PdNi3 (Fm-3m, No. 225), at 8 GPa by PBE (remark: without LO-TO splitting) → highest phonon wavenumber at q = 0 (without LO–TO splitting) 247 cm⁻¹
GaInNAs (P3m1, No. 156) by PET-MAD-S 1.6 (machine-learned potential) → minimum optical phonon frequency ω_min at the Γ point (imaginary modes negative) 64.09 cm⁻¹
YKF4 (R-3m, No. 166) by PBEsol → minimum optical phonon frequency ω_min at the Γ point (imaginary modes negative) 90.07 cm⁻¹
NbTaK2O6 (R3m, No. 160), +4.5% biaxial strain in the (0001) plane, other dimensions held by HSE06 → calculated minimum direct energy gap 4.134 eV
AlInGa2P4 (P3m1, No. 156), P3m1 order with 10% unlike pairs by PET-OMat-S (machine-learned potential) → enthalpy of formation -0.4 eV/atom
WZrO5 (Pm, No. 6), -4.5% biaxial strain in the (100) plane by PBEsol → direction-averaged in-plane stress σ_ip (positive for tension) -9.825 GPa
L11 AgPt (R-3m, No. 166) by PET-OMat-S (machine-learned potential) → V/N 16 Å3/atom
Cd4CaSrP4 (C2/m, No. 12) by BLYP (remark: doubtful: it includes the strain energy of another functional's geometry) → enthalpy of formation -0.6 eV/atom
Au2Mn (I4/mmm, No. 139), +1.6% biaxial strain in the (001) plane by vdW-DF-cx → average DOS within approximately ±0.2 eV of the Fermi level 0.319 states/eV per atom, mean carrier speed at the Fermi energy 8.002 10⁵ m/s, spin polarization near E_F -4.94 %, largest atomic spin magnetic moment 3.859 μ_B, energy difference ΔE with respect to the unstrained lattice 4.760 meV atom⁻¹, direction-averaged in-plane stress σ_ip (positive for tension) 2.880 GPa [measured: unstrained Au2Mn (tetragonal, I4/mmm): ordered moment 3.04 μB (for Mn, 290 K)]
alpha-Sc by PBEsol → unit-cell parameter a 3.279 Å, unit cell dimension c 5.079 Å, density 3.157 g/cc, mean NN distance 3.168 Å, d_min(Sc–any atom) 3.168 Å [measured: a = 3.31 Å (hexagonal), density 2.985 g/cm³ (hcp)]
alpha-Si3N4, at 1.5 GPa by GFN1-xTB (tight binding) → V/N 11 Å3/atom [measured: Si3N4 (P31c) at ambient pressure: volume 10.49 Å³/atom (diffraction)]
ZrSi5N8 (I-4, No. 82) by PBE (remark: doubtful) → directional harmonic mean hole mass ⟨1/m_h*⟩⁻¹ 1.593 mₑ
ZrSnO4 (C2) by HSE06@PBE → calculated VBM–CBM gap 4.3 eV
Cu6STe5 (Pmm2, No. 25), +1.5% biaxial strain in the (001) plane by r2SCAN (remark: doubtful: it includes the strain energy of another functional's geometry) → energy difference ΔE with respect to the unstrained lattice 0.287 meV atom⁻¹
Pt3CoGeSi3 (Pm, No. 6) by PBE → enthalpy of formation -0.6 eV/atom
VMg2As2O9 (I4cm, No. 108) by PBE+U → V/N 15 Å3/atom
Zr2Pb4Sb2O13 (Imm2, No. 44), at 6 GPa by r2SCAN → maximum first-shell bond length around zirconium 2.094 Å, change in cell volume -3.836 %
Nb3Hf5 (Pm, No. 6) by LDA → average DOS within approximately ±0.2 eV of the Fermi level 1.156 states/eV per atom
La2NiO4 (Fmmm) by PBEsol → net spin moment 0.0 μ_B/atom
OsReFe2O8 (P2_1/m, No. 11) by r2SCAN → net spin moment 0.6 μ_B/atom
NaPdPSe4 (I4/mcm), -1.5% biaxial strain in the (100) plane by PET-OMAD-S (machine-learned potential) → energy difference ΔE with respect to the unstrained lattice 2.409 meV atom⁻¹, direction-averaged in-plane stress σ_ip (positive for tension) -1.033 GPa
In2GeSiO7 (Cm, No. 8) by mBJ → calculated VBM–CBM gap 4.7 eV
V2TiHfO8 (Imm2, No. 44), +0.8% biaxial strain in the (001) plane by LDA → unit-cell parameter a 6.477 Å, lattice parameter b 6.548 Å, unit cell dimension c 5.862 Å, density 6.094 g/cc, mean NN distance 1.887 Å, shortest bond length from V to its first coordination sphere 1.856 Å
AlAuNI (R3m, No. 160) by LDA (remark: doubtful: it relaxed to a cell whose proportions differ from the given one's by over 8%) → V/N 19 Å3/atom
Y2GaAlN4 (Pmm2) by PBE → average electron effective mass 0.60 mₑ
SnSrO3 (Imma, No. 74) by PBEsol (remark: doubtful: it includes the strain energy of another functional's geometry) → enthalpy of formation -2.3 eV/atom
ordered W0.75Mo0.25Se2 (P-6m2, No. 187) by PBE0@PBE → calculated minimum direct energy gap 2.533 eV
TiOCl (Pmmn, No. 59) by r2SCAN+D3(BJ) → unit-cell parameter a 3.247 Å, lattice parameter b 3.998 Å, unit cell dimension c 7.426 Å, density 3.422 g/cc, mean NN distance 2.138 Å, shortest bond length from Ti to its first coordination sphere 2.001 Å [measured: a = 3.365 Å (short in-plane axis, on the paper's own axes), density 3.14 g/cm³ (orthorhombic)]
buetschliite (CaK2C2O6), -3% biaxial strain in the (0001) plane by MACE-MPA-0 (machine-learned potential) → energy difference ΔE with respect to the unstrained lattice 11.35 meV atom⁻¹, direction-averaged in-plane stress σ_ip (positive for tension) -4.188 GPa
Li2SiO3 (Cmc21), -2.4% biaxial strain in the (100) plane by r2SCAN → static relative permittivity 6 [measured: unstrained Li2SiO3 (Cmc21): static permittivity 6.7 (1 kHz to 10 MHz)]
Co2IrSi6 (P-3m1, No. 164) by PBEsol → density 6.598 g/cc, mean NN distance 2.297 Å, unit-cell parameter a 3.830 Å, unit cell dimension c 9.483 Å, average Ir-site bond length (8 nearest neighbors) 2.442 Å
Sn2BiKO6 (Amm2, No. 38), +2% uniaxial strain along [010] by PBE → directional harmonic mean hole mass ⟨1/m_h*⟩⁻¹ 1.661 mₑ, energy difference ΔE with respect to the unstrained lattice 2.867 meV atom⁻¹, applied uniaxial stress (σ > 0 for tension) 3.410 GPa